DFT results

Within DFT (PBEsol), CaCu5 (P6/mmm) (fixed YCu5 cell) is found to have a nearest-neighbor distance averaged over all atoms of 2.537 angstrom and a mean Ca-site bond distance (CN = 18) of 3.085 angstrom.
ordered In0.25Al0.75As (P-43m) was studied in GW (G0W0@PBE), where its calculated electronic band gap equals 2.08 eV.
Within PBE0, alpha-alane (aluminum hydride) (under 15 GPa) is found to have a calculated electronic band gap of 4.91 eV. In the lab, AlH3 (R-3c) at ambient pressure shows an optical gap of 3.72 eV (powder, UV-vis diffuse reflectance absorption edge).
TlI (Cmcm) was studied in WC, where its calculated electronic band gap equals 1.98 eV. In the lab, it shows a band gap of 2.8 eV.